First-principles data

[DFT-PBEsol] monoclinic strontium dialuminate in C2/c, monoclinic, +2% biaxial strain in the (001) plane, other dimensions held: static dielectric constant = 8.5
[DFT-PBEsol] SrPbSeO6 in P312: static dielectric constant = 12.9
[DFT (r2SCAN)] LiH in R3m, -4.5% biaxial strain in the (0001) plane: static dielectric constant = 11.0 [measured: unstrained LiH (Fm-3m): static permittivity 12.9]
[DFT-PBEsol] monoclinic CdSbS₂Br in C2/m, monoclinic: static dielectric constant = 41.8
[DFT-PBEsol] tetragonal cesium tellurate in I4/mmm, tetragonal, on the lattice of Rb2TeO4: static dielectric constant = 17.3
[DFT-PBEsol] tetragonal HfTiSi₂S₈ in I-4m2, tetragonal, -0.75% uniaxial strain along [100] (remark: doubtful): static dielectric constant = 18.6
[DFT (r2SCAN)] rhombohedral InAl₆N₇ in R3m, rhombohedral: static dielectric constant = 8.7
[DFT (LDA)] cubic LiTaIrAl in F-43m, cubic (remark: doubtful): static dielectric constant = 33.7